Simulation summary

Q: What does r2SCAN give for Er2S3 [P21/m]?
A: The B0 is 80 GPa.

Task: estimate the r2SCAN result for Y4ScRh5 [P4/mmm].
Answer: B0 122 GPa

Task: estimate the r2SCAN result for HfRh6Sb [P4/mmm].
Answer: B0 233 GPa

Q: What does r2SCAN give for Hg3AsS4Cl [P63mc]?
A: The B0 is 28 GPa.

Q: What does r2SCAN give for Sr2Ni3CuP4 [P-4m2]?
A: The B0 is 107 GPa.

Q: What does r2SCAN give for Y5Mg13Cu5 [Cmcm]?
A: The B0 is 53 GPa.

Task: estimate the r2SCAN result for WMnFeAl [F-43m].
Answer: B0 266 GPa

Q: What does r2SCAN+U give for double perovskite Nd2NiMnO6?
A: The B0 is 176 GPa.

Task: estimate the r2SCAN result for WBe12 [I4/mmm].
Answer: B0 149 GPa

Q: What does r2SCAN give for CaCuO2 [Cmmm]?
A: The B0 is 128 GPa.
When CaCuO2 (P4/mmm) is measured, the bulk modulus is 96 GPa.

Task: estimate the r2SCAN result for BaPtCuGa5 [Imm2].
Answer: B0 70 GPa

Task: estimate the r2SCAN result for Tm2Ni3Si5 [Ibam].
Answer: B0 149 GPa

Q: What does r2SCAN give for CaCu2O4 [Pmna]?
A: The B0 is 90 GPa.

Task: estimate the r2SCAN+U result for CaV4O8 [C2/m].
Answer: B0 88 GPa

Task: estimate the r2SCAN result for Ca3Mg2Al4 [C2/m].
Answer: B0 43 GPa

Q: What does r2SCAN give for TaPd6Te [P4/mmm]?
A: The B0 is 157 GPa.

Task: estimate the r2SCAN result for Hf8C5 [R-3m].
Answer: B0 178 GPa

Q: What does r2SCAN+rVV10 give for FeN2F2 [C2/m]?
A: The B0 is 24 GPa.

Task: estimate the r2SCAN result for La2TiIr4Ge3 [P-4m2].
Answer: B0 159 GPa

Q: What does r2SCAN+U give for Ca4MgNi3Si8O24 [C2]?
A: The B0 is 122 GPa.

Q: What does r2SCAN give for YFe2GeC [Cmcm]?
A: The B0 is 136 GPa.

Q: What does r2SCAN give for MgIrAuIn [P4mm]?
A: The B0 is 124 GPa.

Q: What does r2SCAN give for ZnAlAsSe [R3m]?
A: The B0 is 70 GPa.

Q: What does r2SCAN give for Sc6Ni7Al16 [Fm-3m]?
A: The B0 is 123 GPa.